With DFT (r2SCAN), we obtain for the (11-20) surface plane of PtSrBa (P3m1, no. 156) (4.4 Å slab) a mean nearest-neighbour distance of 2.888 Å, a vertical distance between the film's topmost and bottommost nuclei of 2.602 Å and a shortest interatomic distance of 2.876 Å.

With hybrid DFT (HSE06), we obtain for a P-on-Se substitution (P_Se) (site 2 of 6) in Cd2MgSe3 (Cm, no. 8) (1-in-12 replacement) (remark: doubtful: it includes the strain energy of another functional's geometry) a substitutional energy of 2.84 eV.

With HSE12s, we obtain for a neutral Se-on-P antisite (Se_P) in GaY8P3Se4 (R-3m, no. 166) (32-atom host supercell) a DOS within ~0.4 eV of E_F of 0.267 states/eV per atom.

Calculations on a Ga-on-C substitution (Ga_C) in rhombohedral β-CuCNS (1-in-8 replacement) with hybrid DFT (HSE06) yield a theoretical max. energy gap near E_F of 1.505 eV, a theoretical highest occupied to lowest unoccupied eigenvalue gap of 1.019 eV, a total magnetic moment per cell of 1 Bohr magnetons and a largest local spin magnetic moment μ_spin of 0.264 Bohr magnetons. Measurements on undoped CuCNS (beta, hexagonal (rhombohedral), R3m) find a band gap of 3.6 eV (powder, UV-visible absorption).

With DFT (r2SCAN), we obtain for CdSiAsP (I212121) an electron effective mass of 0.29 m_0.

Calculations on Zr substituting for Hf in HfNb4C3 (P63/mmc) (16.7% Zr) with DFT-PBEsol yield a DOS within ~0.4 eV of E_F of 0.564 states/eV per atom.

Calculations on Sn3Si2 (R3m, no. 160) with PET-OMAD-S (machine-learned potential) yield a G_H of 24.31 GPa, a VRH-averaged elastic modulus E of 63.25 GPa, an elastic tensor component C11 of 89.05 GPa, an elastic tensor component C12 of 36.60 GPa, an elastic tensor component C13 of 31.34 GPa and an elastic tensor component C33 of 99.87 GPa.

Calculations on an In-on-Co substitution (In_Co) in ZrCo2Si2 (I4/mmm, no. 139) (1-in-10 replacement) with HISS yield a DOS within ~0.4 eV of E_F of 0.307 states/eV per atom.

Calculations on the (001) surface plane of Ti2As (I4/mmm, no. 139) (21.1 Å slab) with DFT-PBEsol yield a WF of 3.25 eV.

Calculations on Al3Ag5 (P-4m2, no. 115) with DFT (r2SCAN) yield a length of lattice vector a of 3.974 Å and a unit-cell edge length c of 8.288 Å.

With r2SCAN+rVV10, we obtain for orthorhombic perovskite NbSrO3 a heat of formation of -3.16 eV/atom.

With PET-OMat-S (machine-learned potential), we obtain for Al substituting for As in a sheet of Co2AsTe2 (1 in 7) a substitutional energy of 0.14 eV.

With DFT-PBEsol, we obtain for an In-on-Ag substitution (In_Ag) in Cu6Ag (R-3, no. 148) (1-in-4 replacement) a DOS within ~0.4 eV of E_F of 0.294 states/eV per atom.

With vdW-DF-cx, we obtain for Ni9LuYMg (R3m, no. 160) (remark: doubtful: it includes the strain energy of another functional's geometry) a ΔE_mix vs. R3m MgY2Ni9 and R3m MgLu2Ni9 of -8.100 meV atom⁻¹.

Calculations on the (100) surface plane of SnZnCs2Te4 (I-42m, no. 121) (13.5 Å slab) with DFT-PBEsol yield an electron affinity χ of 4.00 eV.

With PET-OMAD-S (machine-learned potential), we obtain for a Bi-on-Te substitution (Bi_Te) (next to 4 Hg) in ZnHg2Te3 (I-4m2, no. 119) (1-in-15 replacement) a substitutional energy of 1.06 eV.

Calculations on a neutral Hg vacancy (site 3 of 7) in CdHg7S4Se4 (Pm) (32-atom cell, from the pure elements) with DFT-PBEsol yield a defect formation energy of 2.13 eV.

Calculations on the (010) surface plane of Cu2O3 (Fdd2, no. 43) (11.9 Å slab) with r2SCAN+D3(BJ) yield a specific surface energy of 1.63 J/m^2.

With DFT-PBEsol, we obtain for CoRu3W4 (Fmmm, no. 69) a cell volume per atom of 14.1 Å³ per atom.

Calculations on a Mn-on-Fe substitution (Mn_Fe) (site 2 of 4) in CoFe7 (P-6m2, no. 187) (3.57% Mn-doped) with DFT (r2SCAN) yield a spin polarization around the Fermi energy of -74.94 %, a total magnetic moment per cell of 87.4 Bohr magnetons and a largest local spin magnetic moment μ_spin of 3.601 Bohr magnetons.

Calculations on a Sb-on-Te substitution (Sb_Te) (next to 2 Cd and 2 Zn) in Zn3CdSe2Te2 (Amm2, no. 38) (1-in-8 replacement) with r2SCAN+D3(BJ) (remark: doubtful: it includes the strain energy of another functional's geometry) yield a substitutional energy of 1.65 eV.

Calculations on Li3VOF5 (P1) with DFT (r2SCAN) yield a theoretical max. energy gap near E_F of 2.752 eV and a theoretical highest occupied to lowest unoccupied eigenvalue gap of 1.960 eV.

With DFT (r2SCAN), we obtain for the (11-20) surface plane of CrInO2 (R-3m, no. 166) (6.0 Å slab) a valence band maximum below the vacuum level of 3.99 eV.

Calculations on Na2MgCoF6 (R3) with DFT-PBEsol yield a net magnetic moment μ of 0.30 μ_B/atom.

Calculations on the (10-10) surface plane of InMg5 (R32, no. 155) (6.3 Å slab) with hybrid DFT (HSE06) yield a WF of 3.49 eV.

With DFT (r2SCAN), we obtain for a neutral La-on-Ti antisite (La_Ti) in TiZrLa2O7 (Imma, no. 74) (44-atom host supercell) an avg. 1NN radial relaxation around the defect (+ outward, − inward) of 0.311 Å and a largest displacement magnitude among host-lattice atoms of 0.416 Å.

Calculations on GaIn3Te4 (Cmmm, no. 65) with MS1 yield a DOS within ~0.4 eV of E_F of 0.415 states/eV per atom.

With HSE06+D3, we obtain for Ga4InAlTe3S3 (Cm, no. 8) a theoretical band gap of 1.98 eV.

With HSE12, we obtain for the (0001) surface plane of CaKBr3 (R-3, no. 148) (14.3 Å slab) (remark: doubtful: it includes the strain energy of another functional's geometry) a specific surface energy of 0.11 J/m^2.

Calculations on the (11-20) surface plane of CuPdLa2Ge2 (P-6m2, no. 187) (8.6 Å slab) with PET-OMat-S (machine-learned potential) yield a specific surface energy of 1.12 J/m^2.

Calculations on SnCaBaSb2 (C2, no. 5) with DFT-PBEsol yield a calculated density of 5.619 g/cc, a mean nearest-neighbour distance of 3.196 Å, an average bond length from Ba to its 8 closest atoms of 3.496 Å and an average bond length from Ca to its 8 closest atoms of 3.435 Å.

With MACE-MPA-0 (machine-learned potential), we obtain for a neutral Zn monovacancy (V_Zn) in Zn3Co2Hf3 (P31m, no. 157) (24-atom cell, μ_i = μ_i(pure element)) a defect formation energy of 1.77 eV.